First-principles data

According to rev-vdW-DF2, the reaction Al(N(CH3)2)2Cl* → Al(N(CH3)2)Cl* + N(CH3)2* on Al-terminated Al3Ti(110) (remark: this method missed its lab check) has an activation energy from the adsorbed reactant of 0.86 eV and an E_TS − E(gas-phase reactant) of -1.97 eV. According to rev-vdW-DF2, CH3NCH(O)O adsorbed on the Cu (111) facet (remark: this method missed its lab check; some starts fell apart, so it may be short-lived) has a ΔE_f [CH4(g)/NH3(g)/H2O(g)/H2(g) reference] of 4.04 eV. According to rev-vdW-DF2, CO adsorbed on the Mo (110) facet (remark: this method missed its lab check on binding energies) has an adsorption free energy in the harmonic approximation at 200 °C and 10 Pa of -0.83 eV, an adsorption free energy in the harmonic approximation at 300 °C and 10 Pa of -0.60 eV and an adsorption free energy in the harmonic approximation at 400 °C and 10 Pa of -0.37 eV. According to PBEsol on r²SCAN geometries, an extra Zn atom in amorphous AlN (charge +2, Fermi level at mid-gap, mean over cells' lowest sites) (remark: not checked against measurements; a learned potential made the glass) has a heat of solution relative to bulk Zn of 1.23 eV and a solution energy relative to a free Zn atom of -0.35 eV. At the CCSD(T)//ωB97X-D3(BJ) level, the gas-phase dissociative electron attachment e⁻ + C2H4 → C2H3⁻ + H (parent molecule: ethylene) (remark: not checked against measurements) shows a thermochemical onset at 0 K of 4.03 eV. Measurements on TaN (P-6m2) find a = 2.938, c = 2.883 Å (diffraction). At the r2SCAN meta-GGA level, WC-type tantalum mononitride shows a length of lattice vector a of 2.937 angstrom and a length of lattice vector c of 2.885 angstrom. According to r²SCAN with semicore states, an In atom (bonded to 7 O at 2.07 to 2.57 Å) in a-InGaZnO (In:Ga:Zn = 10:1:1) (defect-free, quenched sample 1) (remark: such values missed their lab check, which had only other elements; a learned potential made the glass) has a nuclear quadrupole interaction constant C_Q(¹¹⁵In) of -381 MHz. At the HSE06-D3(BJ)//r²SCAN+rVV10 level, the reaction O-[C4H12NSi]* + AlMe3 → O-AlMe2* + [C4H12NSi]Me (AlMe3 = trimethylaluminium) at a full inhibitor layer of bis(dimethylamino)dimethylsilane (bound by SiMe2(NMe2)2 + H* → SiC4H12N* + C2H7N; 2.1 per nm²), less one molecule per cell, on amorphous SiO2 with 4.1 OH/nm² (1.45 nm² cell) (remark: not checked against measurements; one patch of a glass that a learned potential made; the reference layer relaxed to a lower form; the slab has a lower form) shows a transition-state level, with the zero of energy at the separated reactants of 0.98 eV, an activation barrier from the adsorbed state of 2.14 eV, a ΔE_r for forming the adsorbed products from the non-interacting reactants of -0.85 eV and a reaction energy between isolated reactants and isolated products of 0.20 eV. At the r2SCAN meta-GGA level, the Σ55 (756)[11-2] symmetric tilt grain boundary in fcc Rh (remark: this method missed its lab check) shows a grain-boundary energy γ_GB of 1.23 J/m2 and an excess volume per unit interface area of 0.21 angstrom. According to HISS, hydrogen interstitial close to the amorphous HfO2/amorphous SiO2 interface (0.4 Å into the amorphous SiO2 from interface 2, bonded to 1 O at charge +1, bonded to 1 Si at charge -1, Fermi level at the VBM of amorphous HfO2, against H2 molecules) (remark: one site in one model; not converged with the cell's size; its depth differs with its charge; not checked against measurements) has a formation energy, charge state -1 of 4.65 eV. According to LAK ΔSCF on r²SCAN geometries, an O atom (bonded to 4 Hf at 2.12 to 2.40 Å; 4.1 Å into the monoclinic HfO2(010) from the electrode's outer plane) in a stack of monoclinic HfO2(010) between Mo(110) electrodes (remark: atoms' shifts narrowly missed their lab check; one small model of the interface; the oxide's binding energies are probably too high) has an O 1s BE (vs. E_F, calibrated to one measured line) of 531.00 eV. At the PBEsol + Boltzmann transport with a constant mean free path level, CaNiGe (space group P4/nmm) (r2SCAN structure) (remark: the same calculation in r2SCAN missed its lab check; so anisotropic that a polycrystal's value can lie far from the mean) shows an apparent charge-carrier density from the modulus of the mean Hall constant at 295 K of 4.43 ×10²² cm⁻³ and a Hall mobility μ_H at 295 K per nanometer of mean free path of 1.17 cm²/(V s). At the ωB97M-V/C-PCM//B3LYP-D4 level, HF-assisted hydrolysis of the Si–O bond in the SiO2 cluster model Si(OH)3-OSi(OH)3 in aqueous solution (3 further explicit waters, etchant at 1 mol/L, an alternative to the lowest path found, associative path) (remark: this method missed its lab check) shows a largest free energy barrier at 25 °C measured from the reactants or any preceding minimum of 99.3 kJ/mol. According to HSE06 hybrid DFT, an Ag interstitial (Ag_i) in monoclinic zirconium dioxide (space group P21/c) (remark: a lower state may be missing; this method missed its lab check on levels) has a ZPL of the conduction-band-to-defect transition (initial charge state +2) of 3.67 eV, a Franck–Condon shift for electron capture at charge +2 of 1.45 eV, a mean energy of the phonons coupled to electron capture by a center of charge +2 of 60 meV, a configuration-coordinate crossing-point barrier for electron capture by the +2 charge state of 0.85 eV, an E_em (radiative e⁻ capture, initial charge +2) of 2.22 eV and a luminescence band width at room temperature for capture of an electron by the defect with charge +2 of 0.77 eV. According to r2SCAN meta-GGA, an unsupported (100) film with a thickness of 0.51 nm, made of NiSi (nickel monosilicide) (space group Pnma) (8 atomic layers, both faces Si-terminated and cut 0.87 Å above the next Ni layer) (remark: this method missed its lab check on elements' work functions) has a work function of 4.97 eV. At the r²SCAN+rVV10//rev-vdW-DF2 level, an adlayer of tmeda on Co/Si-terminated CoSi(100) (1.56 nm² cell, tmeda: tetramethylethylenediamine) (remark: not checked against measurements; the slab's lower magnetic state isn't used) shows an average binding energy per adsorbate at 0.6 per nm², with negative meaning bound of -2.31 eV, an average binding energy per adsorbate at 1.3 per nm², with negative meaning bound of -1.92 eV and an average binding energy per adsorbate at 2.6 per nm², with negative meaning bound of -1.62 eV. At the B2GP-PLYP-D3(BJ)//ωB97X-D3(BJ) level, the reaction Si(CF3)F(g) + e⁻ → Si(CF3)(g) + F⁻(g) (remark: not checked against measurements) shows a thermochemical onset at 0 K of 2.84 eV. According to r²SCAN+rVV10, F-substituted rutile TiO2 (16-f.u. supercell, 4 F_O, 1 titanium vacancy) (lowest arrangement found, stress-free, space group P1, the ideal rutile cell's axes a ≤ b) (remark: not checked against measurements; undoped rutile TiO2 comes out much too soft; includes local shifts around the defects) has an average a-axis polar displacement of titanium atoms of 0.014 angstrom, a site-averaged Ti polar displacement δ_b of 0.030 angstrom and an average polar displacement of Ti along c of 0.017 angstrom. According to DFT (PBEsol), ZrO2 with the monoclinic P21/c structure, Sr acceptors on 6.25% of the cation sublattice, O-site vacancies (3.12%) providing charge compensation (clamped to the polar phase's (001) plane at +2% biaxial strain, in its own lowest orientation, one quasi-random Zr30Sr2O62 cell) (remark: not checked against measurements) has an ε_r^S (static, mean) of 21.2, an ε_zz(0) at fixed strain, z along the film normal, long and twofold axes perpendicular to z of 23.9, a mean high-frequency relative permittivity of 5.14, a minimum principal static dielectric constant (clamped, constant strain) of 18.5, a second-largest principal static permittivity at constant strain of 21.2 and a largest principal static ε_r at constant strain of 24.0. At the RPBE on rescaled r²SCAN geometries level, an unsupported (110) film with a thickness of 0.91 nm, made of MoSi2 (molybdenum disilicide) (space group I4/mmm) (4 atomic layers, 300 K, current along [1-1-1]) (remark: not checked against measurements) shows a ballistic conductance per unit width of 4.82 G₀/nm, a ballistic conductance per unit cross-sectional area of 0.408 ×10¹⁵ S/m², a ballistic G/A as a fraction of the bulk value of 2.81 and a conductivity relative to bulk at the same constant relaxation time of 1.88. According to r2SCAN meta-GGA, ZnO (space group P63mc) doped with 2.6×10²¹ cm⁻³ Sb (6.25% of the Zn sublattice) (periodic array of neutral dopants, at the undoped r2SCAN lattice, site symmetry 1, no spin-orbit coupling) (remark: not checked against measurements; another form is close in energy, and other methods may prefer it) has an electron–dopant scattering potential (rms matrix element × cell volume) for states 0.60 Å⁻¹ apart and 1.05 eV from the band edge of 180 eV Å³. At the scalar-relativistic r²SCAN level, an isolated pair of neutral Ba and Au atoms (lowest electronic state found, head-on collision, by centre-of-mass energy) (remark: not checked against measurements) shows an internuclear separation at closest approach for E = 1 eV of 2.053 angstrom, an internuclear separation at closest approach for E = 3 eV of 1.961 angstrom, an internuclear separation at closest approach for E = 10 eV of 1.777 angstrom, an internuclear separation at closest approach for E = 30 eV of 1.549 angstrom, an internuclear separation at closest approach for E = 100 eV of 1.277 angstrom and an internuclear separation at closest approach for E = 300 eV of 1.034 angstrom. At the LAK on r²SCAN geometries level, an In atom (bonded to 5 O; 3.13 Å from the defect) at interstitial H (charge -1; as H on metal; nearest metals In at 1.7 Å, Ga at 2.4 Å, In at 2.6 Å, In at 3.1 Å and In at 3.2 Å) in am-InGaZnO4 (remark: such values missed their lab check, which had only other elements; a learned potential made the glass; usually not the lowest form at this charge) shows a nuclear quadrupole interaction constant C_Q(¹¹⁵In) of -164 MHz. At the HISS + transition-state theory with a kT/h prefactor level, an O vacancy near the interface of amorphous SiO2 on β-Ga2O3(010) (0.8 Å into the β-Ga2O3 from interface 1, total charge +1, reaction: H in the O vacancy → the vacancy + H on a nearby anion) (remark: one path at one site in one model; may include a change elsewhere in the stack; the products have a lower arrangement; not checked against measurements) shows a decadic logarithm of the ZPVE-corrected rate constant of the reverse reaction in s⁻¹ at 125 °C of -0.2 and a decadic logarithm of the ZPVE-corrected rate constant of the reverse reaction in s⁻¹ at 400 °C of 5.4. At the r2SCAN meta-GGA level, P-substituted Si3Ge (P-4m2 host, 0.694% P occupancy of the Si sites, 2.5×10²⁰ dopants per cm³) (ordered alloy, periodic array of neutral dopants, site beside 4 Si, at the undoped r2SCAN lattice, site symmetry -42m, no spin-orbit coupling) (remark: the same calculation in HSE06 missed its lab check; another form is close in energy, and other methods may prefer it; the sampled k-points may miss some valleys) shows an E_F − E_V of 0.803 eV, a m*_opt (electrons) of 0.434 m0 and an unscreened plasma frequency of 0.893 eV. At the HSE06 hybrid DFT level, polar orthorhombic (Pca21) ZrO2 with Er on 18.8% of the cation sites and compensating vacancies on 4.69% of the O sites (stress-free, one quasi-random Zr26Er6O61 cell, single domain, axis 1 the long one and 3 along the polarization as counted from fluorite) (remark: not checked against measurements; the polar phase is strongly distorted; a more distorted form of the stress-free polar phase is lower) shows a 33 component of the piezoelectric strain tensor d of 0.3 pm/V, a 31 component of the piezoelectric strain tensor d of 2.5 pm/V, a 32 component of the piezoelectric strain tensor d of -1.4 pm/V, a 15 component of the piezoelectric strain tensor d of 4.5 pm/V, a 24 component of the piezoelectric strain tensor d of 12.3 pm/V and an effective thin-film piezoelectric constant d33,f, clamped in plane, along c of 0.39 pm/V. According to r²SCAN+rVV10, a pseudomorphic Au overlayer on Nb(110) (remark: this method missed its lab check on wetting) has a film growth energy per atom for ML 1 with unstrained bulk metal as the reference (negative sign = wetting) of -0.74 eV, a layer 2 addition energy per atom, relative to the equilibrium bulk metal of -0.11 eV, a layer 3 addition energy per atom, relative to the equilibrium bulk metal of 0.07 eV, a change in surface free energy from the first ML at 0 K, with the metal chemical potential set to the bulk metal of -1.56 J/m2, an average energy per atom to desorb the whole first monolayer as free atoms of 4.56 eV and an E_buried − E_overlayer per film atom, for the first monolayer under the top substrate layer of 0.90 eV. At the r²SCAN+rVV10 level, a single Ir adatom on the bare Ti termination of TiN(111) (remark: this method missed its lab check on metal adatoms; the program warned about an electronic state; the slab's magnetism may be an artefact) shows an E_b of the adatom relative to the free atom (negative = bound) of -7.864 eV. At the r²SCAN with semicore states level, an O atom (bonded to 3 Ga at 1.84 to 1.94 Å) (the 3rd highest in coupling of 3 such) in amorphous Ga-Zn oxide (Ga:Zn = 5:1) (defect-free, quenched sample 1) (remark: such values missed their lab check; a learned potential made the glass) shows a ¹⁷O NMR quadrupolar coupling parameter C_Q of 5.80 MHz. At the HSE06 on r²SCAN+rVV10 geometries level, a slab model of the monoclinic Hf0.5Zr0.5O2 (001) surface (P21/c, free-standing, 3 cation layers) (Hf and Zr in alternate planes, bare) (remark: not checked against measurements; it may have no barrier to the lower form; only metastable; the k-mesh can miss a band edge) shows a χ (from bulk CBM, face with higher E_vac) of 3.06 eV and a depth of the bulk conduction band minimum below vacuum on the lower-vacuum-level side of 2.77 eV. At the HSE06//r²SCAN+rVV10 level, rearranged bare monoclinic HfO2(001) after replacement of 2.8 O/nm² with 2 Br each (1.05 nm² cell) (remark: a rebuilt layer, which a real surface needn't reach) shows a vacuum level shift relative to the unmodified surface, referenced to the electrostatic potential deep in the slab of 0.05 eV. At the transition-state theory on rev-vdW-DF2//r²SCAN+rVV10 (no better than guessing on published processes) level, the initial uptake of MoCl5 after the inhibitor aniline (100 Pa; a layer with a one-molecule gap in each cell wherever it stays) on bare Mo(110) versus bare amorphous Al2O3 (precursor at 10 Pa) (remark: this method missed its lab check on sticking probabilities; first steps on ideal surfaces, not a film's selectivity; one patch of a glass that a learned potential made; this approach missed its lab check on selectivity; uptake on Mo(110) may be too high; uptake on bare Al2O3 may be too high) shows a log10 of the uptake rate on Mo(110) over that on bare Al2O3 (250 °C) of 0.0 and a log10 of the uptake rate on Mo(110) over that on bare Al2O3 (400 °C) of 0.0.